First-principles data

According to r2SCAN, ScMnLi2Se4 (P2/m, No. 10) has a V/N of 19.8 Å3/atom. According to r2SCAN+rVV10, Bi2PbCs3 (Ibam, No. 72) has a V/N of 50.2 Å3/atom. According to r2SCAN, HfInSr2O6 (P2_1/c, No. 14) has a V/N of 13.9 Å3/atom. According to r2SCAN, Ti4Co3Cu (Pmmm) has a V/N of 13.6 Å3/atom. In the lab, RbNpS2O8 (P21/c) shows a volume of 14.26 Å³/atom (296 K, diffraction). According to r2SCAN, RbNpS2O8 (P2_1/c, No. 14) has a V/N of 14.4 Å3/atom. At the r2SCAN level, In3PdNb12 (Pmmm, No. 47) shows a V/N of 18.3 Å3/atom. According to r2SCAN, AgNbHf (P4/nmm, No. 129) has a V/N of 18.9 Å3/atom. At the r2SCAN level, Tb3AlC (Pm-3m) shows a V/N of 23.6 Å3/atom. At the r2SCAN+rVV10 level, Np2AgK2Se6 (P-1, No. 2) shows a V/N of 30.5 Å3/atom. At the r2SCAN level, GdFrO2 (P6_3/mmc, No. 194) shows a V/N of 19.9 Å3/atom. At the r2SCAN level, Ag2Pt3 (R-3m, No. 166) shows a V/N of 15.9 Å3/atom. According to r2SCAN+rVV10, C8H16Br4S2Te (P2_1/c, No. 14) has a V/N of 12.4 Å3/atom. At the r2SCAN level, CuSnSeF (P4/nmm) shows a V/N of 17.7 Å3/atom. According to r2SCAN+rVV10, C7H8N2OS (P2_1/c, No. 14) has a V/N of 9.8 Å3/atom. According to r2SCAN, Pt7Pd2NiSb2 (Cmmm, No. 65) has a V/N of 16.2 Å3/atom. At the r2SCAN+U level, NbTiF6 (I4/mmm, No. 139) shows a V/N of 16.6 Å3/atom.